rhombohedral BiAg₃Te₃ in R3̄ | r2SCAN | mean atomic volume: 28.8 Å³/atom
hexagonal Ga₂Rh₃Ba in P6/mmm | r2SCAN | density: 8.85 g/cm^3 | formation energy with respect to competing phases: -46 meV per atom | atomisation energy per atom: 4.67 eV atom⁻¹ | Fermi-level density of states: 0.39 per eV per atom
hexagonal AlGaV₄N₂ in P6̄m2 | r2SCAN | highest magnetic moment on any atom: 0.74 Bohr magnetons | magnetization: 0.00 T | spin polarization ratio at the Fermi energy (absolute value): 0.00 % | FM stabilisation energy against the most favourable competing order: -14 meV per magnetic atom
RbFeF4 in P4/mmm | r2SCAN+U | highest magnetic moment on any atom: 4.03 Bohr magnetons | magnetization: 0.00 T | FM stabilisation energy against the most favourable competing order: -116 meV per magnetic atom
orthorhombic CoLiN in Pnma | r2SCAN | highest magnetic moment on any atom: 1.39 Bohr magnetons | magnetization: 0.00 T | FM stabilisation energy against the most favourable competing order: -55 meV per magnetic atom
rhombohedral ZnSiBiSb in R3m, (011̄2) surface plane | PBEsol (remark: perhaps lowered by a distortion) | surface energy γ: 0.34 J/m^2
orthorhombic SnSr₂O₄ in Pbam | HSE06 | calculated direct band gap: 4.27 eV | calculated band gap in the presence of spin-orbit coupling: 4.18 eV; vs experiment: SnSr2O4 (Cmce): optical gap = 4.6 eV (roughly, at an unstated temperature, by optical absorption)
orthorhombic HgNaAsO₄ in Cmcm | r2SCAN | density: 6.11 g/cm^3 | formation energy with respect to competing phases: 34 meV per atom | atomisation energy per atom: 3.55 eV atom⁻¹
Sr2LaAu3 in Cmmm | r2SCAN | formation energy per atom: -0.81 eV atom⁻¹
monoclinic AuSbTe in C2/m | r2SCAN+rVV10 | G: 10 GPa | elastic modulus: 27 GPa
MgIn2SnAs4 in I-42m | r2SCAN+rVV10 | G: 26 GPa | elastic modulus: 69 GPa
hexagonal Ce₅GeSb₃ in P6₃/mcm | r2SCAN | mean atomic volume: 29.5 Å³/atom
ThRu2P2 in Pnma | r2SCAN+rVV10 | net spin moment: 0.00 μB per atom
rhombohedral Al₂Zn₂Ag in R3̄m | r2SCAN | formation energy per atom: 0.00 eV atom⁻¹
Li2ZnSnS4 in Pc | DD-r2SCANH with spin-orbit coupling | calculated Eg: 4.08 eV; vs experiment: band gap = 2.87 eV (powder, diffuse reflectance)
Ti15TcS32 in Cm | r2SCANh (remark: the magnetic order is undecided) | highest magnetic moment on any atom: 1.96 Bohr magnetons | magnetization: 0.04 T
cubic Al₃₂B in Pm3̄m, spin-unpolarized | r2SCAN | density: 2.78 g/cm^3 | Fermi-level density of states: 0.363 per eV per atom
orthorhombic FeVZr in Amm2, (101) surface plane | r2SCAN | surface energy γ: 2.43 J/m^2
trigonal Nb₂CuS₄ in P3m1 | r2SCAN+rVV10 | B0: 70 GPa
rhombohedral ScY₃O₆ in R3̄, neutral oxygen vacancy defect | r2SCAN | net moment change per monovacancy (ΔM_vac): 0.00 Bohr magnetons
CuAl2-type Mo₂B, (211) surface plane | r2SCAN | work function φ: 4.69 eV
LiHgAsO4 in Cmcm, (100) surface | r2SCAN | surface energy γ: 0.45 J/m^2
Zr4Zn2O in C2/m, (31-1) surface | r2SCAN | hydrogen adsorption energy calculated with the r²SCAN functional: -1.29 eV
trigonal Cu₃NdS₃ in P3̄1m, (0001) surface plane | r2SCAN | surface energy γ: 0.43 J/m^2
orthorhombic Al₄Pd₄Er₃ in Immm | r2SCAN | formation energy per atom: -0.91 eV atom⁻¹
Tl8PbSnTe6 in I4/m | r2SCAN+rVV10 | net spin moment: 0.00 μB per atom
Ba5Bi3O in I4/mcm | r2SCAN+rVV10 | density: 6.40 g/cm^3 | formation energy with respect to competing phases: 4 meV per atom | atomisation energy per atom: 3.99 eV atom⁻¹
RbLiMgO2 in C2/m | HSE06 | calculated direct band gap: 5.02 eV
tetragonal Cu₂CeGe₂ in I4/mmm, (105) surface plane | r2SCAN | work function φ: 3.39 eV
hexagonal Sn₃NiHf₅ in P6₃/mcm | r2SCAN | density: 11.89 g/cm^3 | formation energy with respect to competing phases: 42 meV per atom | atomisation energy per atom: 5.59 eV atom⁻¹ | Fermi-level density of states: 0.79 per eV per atom
rhombohedral MgBa₂B₆O₁₂ in R3̄ | r2SCAN | net spin moment: 0.00 μB per atom
monoclinic NbTlOI₄ in C2 | r2SCAN+rVV10 | B0: 19 GPa